Calculated properties

compound, symmetry, functional, remark, calculated band gap [eV], observed
Li2Se3Si, Cmc21, hybrid DFT (HSE06), -, 3.3, -
potassium copper nickel fluoride (KCuNiF6), F-43m, r2SCAN+U, -, 1.1, -
F2MnNa2O4S, Cmcm, DFT (r2SCAN), -, 3.2, -
sodium thallium lutetium fluoride (NaTl2LuF6), C2/m, hybrid DFT (HSE06), -, 5.5, -
K2SrTa2O7, I4/mmm, hybrid DFT (HSE06), -, 3.6, "optical gap 3.8 eV (roughly, at an unstated temperature, by diffuse reflectance, on a powder)"
AsHHf, P63/mmc, DFT (PBE), -, 0.2, -
OSe2V2, I4/mmm, hybrid DFT (HSE06), -, 0.6, -
Sc-Mn-Ga compound ScMn2Ga, Pmmn, DFT (r2SCAN), -, 0.0, -
Sr-Mn-Sn compound SrMnSn, P4/nmm, r2SCAN+rVV10, -, 0.1, -
Tb-Zn-Sn compound TbZnSn, P63mc, DFT (r2SCAN), 4f levels left out, 0.0, -
rubidium manganese arsenide (RbMnAs), P4/nmm, DFT (r2SCAN), -, 1.2, -
potassium barium arsenide (K4BaAs2), P-4m2, DFT (PBE), -, 0.5, -
potassium barium arsenide (KBaAs), P4/nmm, DD-RSH-CAM with spin-orbit coupling, -, 1.2, -
La-Au-Zn-Sn compound La2Au2ZnSn, Pmc21, DFT (r2SCAN), -, 0.0, -
lithium copper oxide (LiCuO2), P21/c, hybrid DFT (HSE06), -, 1.9, -
stannite Cu2HgS4Sn, -, DFT (PBE), -, 0.0, "band gap 0.83 eV (powder, UV/Vis/NIR diffuse reflectance)"
Nd-Tl compound Nd3Tl4, R-3, DFT (PBE), 4f levels left out, 0.0, -
Ti-Mo-Cu compound Ti5MoCu2, I4/mmm, DFT (PBE), -, 0.0, -
LaB3O6, P21, hybrid DFT (HSE06), -, 7.2, -
KBH3, R-3m, DFT (r2SCAN), -, 4.6, -
Pb3Tm4O9, R3, DFT (r2SCAN), 4f levels left out, 2.7, -
BO6Y3, R3c, hybrid DFT (HSE06), -, 4.7, -
I2Li2O8, P1, hybrid DFT (HSE06), -, 3.6, -
antifluorite K2O, Fm-3m, hybrid DFT (HSE06), -, 3.2, -